{"compound": "NpS3", "space_group": "P21/m", "method": "DFT-r2SCAN", "D_calc [g/cm^3]": 5.59, "signed distance to the hull of all other phases (positive above) [meV atom⁻¹]": -55, "cohesive energy [eV/atom]": 4.76}
{"compound": "molybdomenite (PbSeO₃)", "method": "DFT-r2SCAN", "conduction-band density of states effective mass [m_e]": 0.575, "lightest principal electron mass [m_e]": 0.407, "maximum directional electron effective mass [m_e]": 1.089, "energy of the next band above the CBM at the same k-point, relative to the CBM [eV]": 0.75, "hole density-of-states effective mass [m_e]": 2.794, "minimum eigenvalue of the hole effective-mass tensor [m_e]": 1.045}
{"compound": "AsCl5", "space_group": "Pmmn", "method": "r²SCANh", "calculated E_g^dir [eV]": 2.62, "D_calc [g/cm^3]": 2.32}
{"compound": "InSb₂Se₄Br", "space_group": "C2/m", "method": "a calculation of effective masses (r²SCAN on HSE06+D3's structure, without spin-orbit coupling)", "minimum eigenvalue of the hole effective-mass tensor [m_e]": 0.38, "effective hole mass m_h* along the direction of largest mass [m_e]": 2.02, "energy separation between the highest and second-highest valence bands at the VBM k-point [eV]": 0.45, "closest approach in energy of the next band to the lowest conduction band in the vicinity of the CBM [eV]": 0.17, "smallest energy separation to the next band among states near the valence band maximum [eV]": 0.18}
{"compound": "In3AsTe3", "space_group": "R3m", "system": "temperature: 300, bands: hse06, carriers: holes, doping: 19", "method": "AMSET without the carriers' screening of phonons (r²SCAN's bands fitted to HSE06's, with spin-orbit coupling)", "ratio of POP to total scattering rate for holes in the pristine crystal at T = 300 K [%]": 75, "Fröhlich scattering rate for holes in the pristine material at 300 K [per ps]": 53.4, "AMSET thermopower at 300 K for 10¹⁹ cm⁻³ hole doping [μV K⁻¹]": 352}
{"compound": "CuSrGe", "space_group": "P6₃/mmc", "method": "DFT-r2SCAN", "ΔH_f [eV/atom]": -0.46}
{"compound": "LaHg2I3", "space_group": "Cmcm", "method": "r²SCAN+rVV10", "cell volume per atom [Å³ per atom]": 37.4}
{"compound": "SnSrO₃", "space_group": "Imma", "method": "a calculation of effective masses (r²SCAN on HSE06's structure, without spin-orbit coupling)", "average hole effective mass [m_e]": 1.81, "conduction-band density of states effective mass [m_e]": 0.34, "lightest principal electron mass [m_e]": 0.31, "maximum directional electron effective mass [m_e]": 0.37, "energy of the next band above the CBM at the same k-point, relative to the CBM [eV]": 3.80, "hole density-of-states effective mass [m_e]": 4.37}
{"compound": "MgLi₂SiS₄", "space_group": "Pnma", "method": "DFT-r2SCAN", "ΔH_f [eV/atom]": -1.23}
{"compound": "TeO₂", "space_group": "Pbcn", "method": "r²SCAN+rVV10", "cell volume per atom [Å³ per atom]": 16.8, "lab value": "TeO2 (P41212): volume = 14.70 Å³/atom (diffraction)"}
{"compound": "AlInMg₂Te₄", "space_group": "I4̄2m", "method": "r²SCAN+rVV10", "cell volume per atom [Å³ per atom]": 32.0}
{"compound": "TiPbS₂", "space_group": "R3̄m", "system": "double counting: fixed, kelvin: 600", "method": "PBEsol+DMFT at 600 K with a fixed double counting", "relative DMFT spectral weight of the magnetic ions at the poorer gap edge (taken as 0 for no gap or a gap set by a wide band) [%]": 0.0}
{"compound": "Ti₃ZrC₂F₄", "space_group": "Pm", "method": "r²SCAN+rVV10", "D_calc [g/cm^3]": 4.80, "signed distance to the hull of all other phases (positive above) [meV atom⁻¹]": 71, "cohesive energy [eV/atom]": 6.40, "D(E_F) [per eV per atom]": 0.36}
{"compound": "N₃H₂₀Si₄Cl₃", "space_group": "P2", "method": "DFT-HSE06", "calculated E_g [eV]": 3.86}
{"compound": "Ir3Be2Si", "space_group": "P-3m1", "method": "DFT-r2SCAN", "ρ_ph(300 K) along the best-conducting direction (r2SCAN) [uOhm cm]": 2.33, "ρ_max/ρ_min over crystal directions in r2SCAN": 1.17, "ρ_ph(77 K) from Ziman's formula with r2SCAN [uOhm cm]": 0.30, "phonon-limited (1/ρ)(dρ/dT) at T = 300 K from r2SCAN [% per K]": 0.415, "r2SCAN Drude scattering time τ at 300 K [fs]": 41.8, "r2SCAN plasma frequency [eV]": 6.91}
{"compound": "LuNa₃F₆", "space_group": "R3", "method": "r²SCAN, of the electrons alone, at long wavelengths", "n_max − n_min": 0.006, "refractive index": 1.389}
{"compound": "KPbCO₃F", "space_group": "P6̄m2", "method": "DD-r²SCANH with spin-orbit coupling", "calculated E_g [eV]": 5.49}
{"compound": "ZrOSe", "space_group": "Pnma", "method": "DFT-r2SCAN", "D_calc [g/cm^3]": 5.58, "signed distance to the hull of all other phases (positive above) [meV atom⁻¹]": 40, "cohesive energy [eV/atom]": 6.31}
{"compound": "SrBi3", "space_group": "Pm-3m", "method": "r²SCAN, for the best-conducting or the mean polarisation", "lowest plasmon energy (best-conducting or mean polarization) [eV]": 12.43}
{"compound": "cubic perovskite MoBaO₃", "space_group": "Pm3̄m", "method": "r²SCAN, for the best-conducting or the mean polarisation", "lowest plasmon energy (best-conducting or mean polarization) [eV]": 2.36}
{"compound": "CdCsP", "space_group": "P4/nmm", "system": "temperature: 300", "method": "Boltzmann equation in PET-MAD, on a structure that the potential relaxed and DFT didn't", "average lattice thermal conductivity at 300 K from the Boltzmann transport equation with a machine-learned potential [W m-1 K-1]": 1.97, "κ_ph at 300 K along the most thermally conductive direction, from the BTE using a machine learning potential (MLP) [W m-1 K-1]": 2.51, "phonon thermal conductivity κ_ph in the direction where it is lowest, from the Boltzmann equation with an ML potential at 300 K [W m-1 K-1]": 0.90, "κ_L,max/κ_L,min at 300 K (MLIP, BTE)": 2.80, "directionally averaged lattice thermal conductivity κ_L of the isotopically pure crystal at 300 K from the phonon BTE with an ML potential [W m-1 K-1]": 1.99, "mean relative phonon linewidth at 300 K (BTE, machine-learning potential) [%]": 2.3}
{"compound": "TaNbSe2Cl2", "space_group": "P3m1", "system": "temperature: 300", "method": "r²SCAN+D4", "maximum over directions of the lattice thermal conductivity (LTC) at 300 K using r²SCAN with a dispersion correction [W m-1 K-1]": 48.8, "lattice thermal conductivity anisotropy κ_max/κ_min at 300 K (dispersion-corrected r2SCAN)": 74.2, "isotope-pure κ_ph at T = 300 K, averaged over directions (BTE, r2SCAN) [W m-1 K-1]": 34.54, "mean relative phonon linewidth at 300 K (dispersion-corrected r2SCAN) [%]": 0.3, "Γ_4ph/Γ_total of heat-carrying phonons at 300 K (r2SCAN, BTE) [%]": 4, "Λ_50 at 300 K (phonon BTE, r2SCAN) [nm]": 119.2}
{"compound": "ScTeI", "space_group": "P21/m", "method": "r²SCAN+D4", "abs(E_v↑ − E_v↓) [eV]": 0.00}
{"compound": "Au₂MgLi", "space_group": "Fm3̄m", "method": "r²SCAN, for the best-conducting or the mean polarisation", "lowest plasmon energy (best-conducting or mean polarization) [eV]": 6.60}